{"compound": "KICl2", "space_group": "R-3m, no. 166", "system": "neutral interstitial hydrogen, 28-atom cell", "method": "M05-2X", "calculated widest gap near the Fermi level [eV]": 4.964, "calculated gap between filled and empty levels [eV]": 4.964, "net spin moment of the cell [μB]": 1, "largest spin moment on one atom [μB]": 0.540}
{"compound": "Co3Se4O10Cl2", "space_group": "C2/m, no. 12", "system": "substitutional copper on the cobalt site (site 2 of 2), 1 in 6", "method": "DFT-PBEsol", "remark": "doubtful", "calculated widest gap near the Fermi level [eV]": 0.669}
{"compound": "Cs2Co3S4", "space_group": "C2/m", "system": "Rb substituting for Cs, 1 in 8", "method": "r2SCANh", "calculated widest gap near the Fermi level [eV]": 1.655, "calculated gap between filled and empty levels [eV]": 1.655, "net spin moment of the cell [μB]": 36, "largest spin moment on one atom [μB]": 2.579}
{"compound": "pyrochlore Gd2Sn2O7", "method": "DSH", "calculated widest gap near the Fermi level [eV]": 5.463, "calculated gap between filled and empty levels [eV]": 5.463, "largest spin moment on one atom [μB]": 6.980, "expt.": "band gap 4.9 eV (experimental value quoted from Pei et al.), ordered moment 6 μB (pyrochlore, for Gd, 0.1 K, powder neutron diffraction)"}
{"compound": "BaAu2O2", "space_group": "Fddd", "system": "La substituting for Ba, 1 in 6", "method": "DFT-HSE06", "calculated widest gap near the Fermi level [eV]": 2.036, "calculated gap between filled and empty levels [eV]": 0.000}
{"compound": "Cs3ReO5", "space_group": "Cmcm", "system": "neutral O vacancy (site 2 of 3), 36-atom cell", "method": "DFT-HSE06", "calculated widest gap near the Fermi level [eV]": 2.255, "calculated gap between filled and empty levels [eV]": 1.953}
{"compound": "In6AlP4As3", "space_group": "Cm, no. 8", "method": "SCAN0", "calculated widest gap near the Fermi level [eV]": 1.800, "calculated gap between filled and empty levels [eV]": 1.800}
{"compound": "NiAs-type MgTe", "space_group": "P63/mmc, no. 194", "system": "substitutional ruthenium on the magnesium site, 1 in 24", "method": "DFT-PBEsol", "calculated widest gap near the Fermi level [eV]": 0.794, "calculated gap between filled and empty levels [eV]": 0.794, "expt.": "undoped MgTe (phase not stated): band gap 3.49 eV"}
{"compound": "delafossite CuGaO2", "space_group": "R-3m", "system": "Mo substituting for Ga, 25% Mo", "method": "RS-DDH", "calculated widest gap near the Fermi level [eV]": 1.865, "calculated gap between filled and empty levels [eV]": 1.865, "net spin moment of the cell [μB]": 3, "largest spin moment on one atom [μB]": 2.512, "expt.": "undoped CuGaO2 (R-3m): band gap 2.55 eV (powder, optical absorption)"}
{"compound": "CuHgF5", "space_group": "C2/m, no. 12", "system": "substitutional silver on the mercury site, 1 in 4", "method": "SCAN0", "calculated widest gap near the Fermi level [eV]": 2.687, "calculated gap between filled and empty levels [eV]": 2.687, "net spin moment of the cell [μB]": 2.997, "largest spin moment on one atom [μB]": 1.318}
{"compound": "Cd2HgZnSe4", "space_group": "Amm2, no. 38", "system": "substitutional antimony on the cadmium site, 1 in 8", "method": "DFT-PBEsol", "calculated widest gap near the Fermi level [eV]": 0.484, "calculated gap between filled and empty levels [eV]": 0.000}
{"compound": "sinoite (Si2N2O)", "system": "substitutional ruthenium on the silicon site, 6.25% Ru", "method": "mTASK", "remark": "doubtful", "calculated widest gap near the Fermi level [eV]": 3.378}
{"compound": "Tl4SiS4", "space_group": "Cc, no. 9", "system": "substitutional cadmium on the thallium site (site 1 of 4), 1 in 16", "method": "DD-r2SCANH", "remark": "doubtful", "calculated widest gap near the Fermi level [eV]": 1.244, "expt.": "undoped Tl4SiS4 (phase not stated): band gap 2.2 eV"}
{"compound": "BaSrS2O8", "space_group": "P-3m1, no. 164", "system": "substitutional nitrogen on the oxygen site (1-fold site), 1 in 24", "method": "DFT-HSE06", "calculated widest gap near the Fermi level [eV]": 3.571, "calculated gap between filled and empty levels [eV]": 1.953, "net spin moment of the cell [μB]": 1, "largest spin moment on one atom [μB]": 0.543}
{"compound": "BaHgSnS4", "space_group": "Ama2", "method": "TASK", "calculated widest gap near the Fermi level [eV]": 3.019, "calculated gap between filled and empty levels [eV]": 3.019, "expt.": "band gap 2.77 eV (powder)"}
{"compound": "Cu2HgSiS4", "space_group": "Pmn21", "system": "Au substituting for Hg, 1 in 4", "method": "DFT-r2SCAN", "calculated widest gap near the Fermi level [eV]": 0.866, "calculated gap between filled and empty levels [eV]": 0.000}